DFT results

Q: What does PBEsol give for V₇Cr₆ (R-3m, #166) (under biaxial strain of +1.5% in the (0001) plane)?
A: The volume is 12.6 Å³/atom.

Task: estimate the r2SCAN result for Hf₂TlC (P6₃/mmc, #194) (ε_[0001] = -3%, uniaxial).
Answer: volume 17.3 Å³/atom

Task: estimate the HSE06 result for SrCaZnP₂ (Cmc2₁, #36).
Answer: volume 23.5 Å³/atom

Q: What does SevenNet-l3i5 (machine-learned potential) give for Ti₄Co₂AgIn₄ (P2/m, #10) (under biaxial strain of +2.4% in the (001) plane)?
A: The volume is 18.5 Å³/atom.

Task: estimate the PET-OMat-S (machine-learned potential) result for MgCd3STe3 (P3m1).
Answer: volume 32.9 Å³/atom

Q: What does PET-OMAD-S (machine-learned potential) give for Cu₂HgSnSe₂Te₂ (P1, #1)?
A: The volume is 26.7 Å³/atom.

Task: estimate the PBEsol result for CdBe2HgSe4 (I-42m).
Answer: volume 22.2 Å³/atom

Task: estimate the r²SCAN+SOC result for Pd₉AgBi₂ (P4/mmm, #123) (P = 8 GPa).
Answer: volume 15.8 Å³/atom

Task: estimate the PBEsol result for ZrNbMn₂ (P4/mmm, #123).
Answer: volume 14.7 Å³/atom

Q: What does r²SCAN+D3(BJ) give for Sb₅Se₂ (I4/mmm, #139)?
A: The volume is 28.5 Å³/atom.

Q: What does r2SCAN give for PdNiCuIn (Pmmm)?
A: The volume is 14.1 Å³/atom.

Q: What does r²SCAN+rVV10 give for Ti2TaMoSe8 (Cm)?
A: The volume is 22.0 Å³/atom.

Task: estimate the PBEsol+D3(BJ) result for P₂Te₃ (C2/m, #12).
Answer: volume 23.4 Å³/atom

Experiment gives unstrained Bi2Se3 (R-3m) a volume of 28.38 Å³/atom (diffraction).
Q: What does rev-vdW-DF2 give for rhombohedral Bi2Se3 (R-3m) (+3% uniaxial strain along [1-100])?
A: The volume is 29.3 Å³/atom.

Q: What does r2SCAN give for Ge₃Sn₄ (R3c, #161)?
A: The volume is 25.7 Å³/atom.

Task: estimate the SevenNet-l3i5 (machine-learned potential) result for Zr₆SiGe₅ (C2, #5).
Answer: volume 19.0 Å³/atom

Experiment gives PbTe (Fm-3m) a volume of 33.73 Å³/atom (diffraction).
Q: What does r2SCAN give for B2 PbTe?
A: The volume is 31.7 Å³/atom.

Task: estimate the SevenNet-0 (machine-learned potential) result for Hg₂Zn₅S₇ (I-4m2, #119).
Answer: volume 22.0 Å³/atom

Q: What does r2SCAN give for InGa4N2As3 (Imm2)?
A: The volume is 18.4 Å³/atom.

Q: What does PBEsol give for FeCo2Pt4Ni (P2/m) (+1% biaxial strain in the (100) plane)?
A: The volume is 13.2 Å³/atom.

Task: estimate the PET-OMAD-S (machine-learned potential) result for PbMg₂SeTe₂ (P3m1, #156) (P = 2 GPa).
Answer: volume 32.6 Å³/atom

Q: What does PET-OMat-S (machine-learned potential) give for Cu₈Ga (I4/mmm, #139)?
A: The volume is 12.1 Å³/atom.

Q: What does PBEsol give for LaO₂ (Fm-3m, #225)?
A: The volume is 15.2 Å³/atom.

Task: estimate the PBEsol result for Sr₂CoB₂O₆ (C2/m, #12).
Answer: volume 11.2 Å³/atom

Q: What does MS0 give for TaTi₅ (P6/mmm, #191)?
A: The volume is 17.1 Å³/atom.

Task: estimate the PBEsol result for NbMo (Pm-3m, #221) (ε_[110] = -1%, uniaxial).
Answer: volume 16.2 Å³/atom

Task: estimate the rVV10 result for SbBTe (R-3m, #166).
Answer: volume 22.2 Å³/atom

Q: What does SevenNet-0 (machine-learned potential) give for BeMnTe₂ (I-42d, #122)?
A: The volume is 27.5 Å³/atom.

Task: estimate the AM05 result for Cu₄NiAl₅ (P4/mmm, #123).
Answer: volume 12.6 Å³/atom

Experiment gives NaGaO2 (Pna21) a volume of 13.12 Å³/atom (diffraction).
Task: estimate the optB88-vdW result for NaGaO₂ (R-3m, #166).
Answer: volume 12.9 Å³/atom

When TaRu (P4/mmm) is measured, the volume is 15.37 Å³/atom (diffraction).
Q: What does SG4 give for TaRu (P4/mmm)?
A: The volume is 15.5 Å³/atom.

Q: What does LDA give for MgCuZn₂Se₄ (I-42m, #121)?
A: The volume is 22.1 Å³/atom.